Calculated properties

Within MACE-MPA-0 (machine-learned potential), orthorhombic Ga₅PSb₄ (Imm2) is found to have a Voigt–Reuss–Hill shear modulus of 27.79 GPa and an E_Hill of 70.69 GPa.

Within GFN1-xTB (tight binding), rhombohedral SnGe₄ (R3m) is found to have a Voigt–Reuss–Hill shear modulus of 26.92 GPa, an E_Hill of 71.10 GPa, a ν (Hill average) of 0.321, a Vickers hardness HV from an empirical formula of 4.065 GPa, a longitudinal wave speed cL in a polycrystal of 4.404 km/s and an aggregate shear-wave velocity VS of 2.263 km/s.

hexagonal PdPt₅ (P6̄m2) was studied in SevenNet-l3i5 (machine-learned potential), where its Voigt–Reuss–Hill shear modulus equals 58.55 GPa, its E_Hill equals 161.0 GPa, its elastic stiffness c11 equals 321.4 GPa, its elastic stiffness c12 equals 196.5 GPa, its elastic stiffness c13 equals 155.5 GPa and its elastic stiffness c33 equals 287.2 GPa.

Within SevenNet-l3i5 (machine-learned potential), Sc2TaNbO8 (C2) is found to have a Voigt–Reuss–Hill shear modulus of 51.10 GPa, an E_Hill of 136.8 GPa, a ν (Hill average) of 0.339, a longitudinal wave speed cL in a polycrystal of 5.923 km/s, an aggregate shear-wave velocity VS of 2.926 km/s and a Debye temperature from elastic constants of 434.5 K.

Cu (Fm-3m) was studied in PET-OMat-S (machine-learned potential), where its Voigt–Reuss–Hill shear modulus equals 48.79 GPa, its E_Hill equals 131.6 GPa, its elastic stiffness c11 equals 177.6 GPa, its elastic stiffness c12 equals 128.9 GPa, its elastic stiffness c44 equals 77.43 GPa and its ν (Hill average) equals 0.349. Experiment gives Cu (Fm-3m) a shear modulus of 48 GPa (polycrystal, 293 K), a Young's modulus of 123 GPa (approximate value), a C11 of 168 GPa (fcc, single crystal, 298 K), a C12 of 121 GPa (single crystal, 300 K), a C44 of 75.8 GPa (fcc) and a Poisson's ratio of 0.34 (fcc, 298 K).

rock-salt PbTe was studied in PET-OMat-S (machine-learned potential), where its Voigt–Reuss–Hill shear modulus equals 17.64 GPa, its E_Hill equals 45.68 GPa, its elastic stiffness c11 equals 89.73 GPa, its elastic stiffness c12 equals 10.73 GPa, its elastic stiffness c44 equals 9.58 GPa and its ν (Hill average) equals 0.295. Measurements on it find a shear modulus of 21.1 GPa (300 K, ultrasonic pulse-echo), a Young's modulus of 58 GPa, a C11 of 107.2 GPa (single crystal, 298 K, adiabatic), a C12 of 7.7 GPa (single crystal, 298 K, adiabatic), a C44 of 13.4 GPa (NaCl structure, single crystal, 298 K, ultrasonic) and a Poisson's ratio of 0.28 (300 K, from measured sound speeds, ultrasonic pulse-echo).

Within SevenNet-0+D3(BJ) (machine-learned potential), cubic LiBaF₃ (Pm3̄m) is found to have a Voigt–Reuss–Hill shear modulus of 38.51 GPa, an E_Hill of 97.08 GPa, an elastic stiffness c11 of 119.0 GPa, an elastic stiffness c12 of 41.80 GPa, an elastic stiffness c44 of 38.46 GPa and a ν (Hill average) of 0.260. In the lab, LiBaF3 (Pm-3m) shows a shear modulus of 45.78 GPa (cubic, 293 K, Hill average of single-crystal elastic constants, ultrasonic pulse), a C11 of 130 GPa, a C12 of 46.5 GPa, a C44 of 48.7 GPa and a Poisson's ratio of 0.244 (cubic, 293 K, Hill average of single-crystal elastic constants, ultrasonic pulse).

Within SevenNet-0 (machine-learned potential), orthorhombic Hf₃ZrSe₈ (Amm2) is found to have a Voigt–Reuss–Hill shear modulus of 16.97 GPa, an E_Hill of 48.05 GPa, a ν (Hill average) of 0.416, a longitudinal wave speed cL in a polycrystal of 3.990 km/s, an aggregate shear-wave velocity VS of 1.516 km/s and a Debye temperature from elastic constants of 178.5 K.

hexagonal WMoTe₄ (P6̄m2) was studied in PBE+D3(BJ), where its Voigt–Reuss–Hill shear modulus equals 40.76 GPa, its E_Hill equals 95.48 GPa, its elastic stiffness c11 equals 138.8 GPa, its elastic stiffness c12 equals 26.90 GPa and its elastic stiffness c13 equals 15.36 GPa.

trigonal ScIn₂N₃ (P3m1) was studied in PET-OMAD-S (machine-learned potential), where its Voigt–Reuss–Hill shear modulus equals 46.82 GPa, its E_Hill equals 125.9 GPa, its elastic stiffness c11 equals 216.2 GPa, its elastic stiffness c12 equals 104.0 GPa, its elastic stiffness c13 equals 87.53 GPa and its elastic stiffness c33 equals 222.6 GPa.

Sn2Ge3Si3 (Cm) was studied in PET-MAD-S 1.6 (machine-learned potential), where its Voigt–Reuss–Hill shear modulus equals 36.58 GPa, its E_Hill equals 92.11 GPa, its ν (Hill average) equals 0.259, its Vickers hardness HV from an empirical formula equals 5.524 GPa, its longitudinal wave speed cL in a polycrystal equals 4.969 km/s and its aggregate shear-wave velocity VS equals 2.834 km/s.

Within PET-OMAD-S (machine-learned potential), orthorhombic V₄Si₃Ge (Pmmm) is found to have a Voigt–Reuss–Hill shear modulus of 76.19 GPa and an E_Hill of 198.3 GPa.

Within GGA-PBEsol, cubic Sc₃InN₄ (Pm3̄m) is found to have a Voigt–Reuss–Hill shear modulus of 143.7 GPa, an E_Hill of 349.7 GPa, an elastic stiffness c11 of 379.1 GPa, an elastic stiffness c12 of 119.0 GPa and an elastic stiffness c44 of 153.6 GPa.

trigonal Mo₃CrN₄ (P3̄m1) was studied in MACE-MPA-0 (machine-learned potential), where its Voigt–Reuss–Hill shear modulus equals 191.8 GPa, its E_Hill equals 498.1 GPa, its elastic stiffness c11 equals 638.5 GPa, its elastic stiffness c12 equals 280.4 GPa, its elastic stiffness c13 equals 276.6 GPa and its elastic stiffness c33 equals 772.1 GPa.

zinc-blende InAs was studied in revPBE, where its Voigt–Reuss–Hill shear modulus equals 25.23 GPa, its E_Hill equals 63.99 GPa, its elastic stiffness c11 equals 68.45 GPa, its elastic stiffness c12 equals 34.81 GPa, its elastic stiffness c44 equals 33.11 GPa and its ν (Hill average) equals 0.268. In experiments on it, the shear modulus is 28 GPa, the Young's modulus is 76 GPa (polycrystal), the C11 is 83.3 GPa (single crystal, 300 K), the C12 is 45.4 GPa (293 K), the C44 is 39.6 GPa and the Poisson's ratio is 0.3.

Within MACE-MPA-0 (machine-learned potential), orthorhombic YTlGe (Cmcm) is found to have a Voigt–Reuss–Hill shear modulus of 17.71 GPa, an E_Hill of 48.07 GPa, a ν (Hill average) of 0.357, a longitudinal wave speed cL in a polycrystal of 3.119 km/s, an aggregate shear-wave velocity VS of 1.472 km/s and a Debye temperature from elastic constants of 169.2 K.

monoclinic Sn₂Ge₃S₅ (C2/m) was studied in MACE-MPA-0 (machine-learned potential), where its Voigt–Reuss–Hill shear modulus equals 25.04 GPa, its E_Hill equals 65.11 GPa, its ν (Hill average) equals 0.300, its longitudinal wave speed cL in a polycrystal equals 4.369 km/s, its aggregate shear-wave velocity VS equals 2.336 km/s and its Debye temperature from elastic constants equals 276.1 K.

trigonal Y₃Al₂InN₆ (P31m) was studied in PET-OMat-S (machine-learned potential), where its Voigt–Reuss–Hill shear modulus equals 45.11 GPa, its E_Hill equals 120.5 GPa, its elastic stiffness c11 equals 183.1 GPa, its elastic stiffness c12 equals 87.32 GPa, its elastic stiffness c13 equals 97.70 GPa and its elastic stiffness c33 equals 168.5 GPa.

Ti2N2O (Cmc21) was studied in GGA-PBE, where its Voigt–Reuss–Hill shear modulus equals 29.64 GPa, its E_Hill equals 81.05 GPa, its ν (Hill average) equals 0.367, its longitudinal wave speed cL in a polycrystal equals 7.119 km/s and its aggregate shear-wave velocity VS equals 3.262 km/s.

NaLiTa2S6 (Cmmm) was studied in MACE-MPA-0 (machine-learned potential), where its Voigt–Reuss–Hill shear modulus equals 34.73 GPa, its E_Hill equals 89.63 GPa, its ν (Hill average) equals 0.290, its longitudinal wave speed cL in a polycrystal equals 5.026 km/s, its aggregate shear-wave velocity VS equals 2.732 km/s and its Debye temperature from elastic constants equals 329.7 K.

orthorhombic SnPb₂C₃ (Imm2) was studied in GGA-PBEsol (remark: doubtful), where its Voigt–Reuss–Hill shear modulus equals 67.34 GPa, its E_Hill equals 167.4 GPa, its ν (Hill average) equals 0.243, its longitudinal wave speed cL in a polycrystal equals 4.689 km/s, its aggregate shear-wave velocity VS equals 2.733 km/s and its Debye temperature from elastic constants equals 347.8 K.

rhombohedral TiVSi₂ (R3̄m) was studied in PET-MAD-S 1.6 (machine-learned potential), where its Voigt–Reuss–Hill shear modulus equals 59.65 GPa, its E_Hill equals 154.7 GPa, its elastic stiffness c11 equals 202.9 GPa, its elastic stiffness c12 equals 68.26 GPa, its elastic stiffness c13 equals 106.0 GPa and its elastic stiffness c33 equals 173.4 GPa.

orthorhombic Al₃PAs₂ (Imm2) (lattice fixed to that of Ga₃PAs₂) was studied in GFN1-xTB (tight binding), where its Voigt–Reuss–Hill shear modulus equals 28.15 GPa, its E_Hill equals 68.87 GPa, its ν (Hill average) equals 0.223, its longitudinal wave speed cL in a polycrystal equals 5.056 km/s, its aggregate shear-wave velocity VS equals 3.019 km/s and its Debye temperature from elastic constants equals 347.5 K.

Within GGA-PBEsol, wurtzite ZnS (P6₃mc) is found to have a Voigt–Reuss–Hill shear modulus of 33.78 GPa, an E_Hill of 88.65 GPa, an elastic stiffness c11 of 126.4 GPa, an elastic stiffness c12 of 59.89 GPa and an elastic stiffness c13 of 46.74 GPa. In experiments on ZnS (P63mc), the shear modulus is 33.3 GPa (single crystal), the Young's modulus is 87.3 GPa (single crystal), the C11 is 124 GPa (single crystal, ultrasonic), the C12 is 60 GPa (wurtzite (2H), single crystal, 298 K) and the C13 is 46 GPa (single crystal, ultrasonic).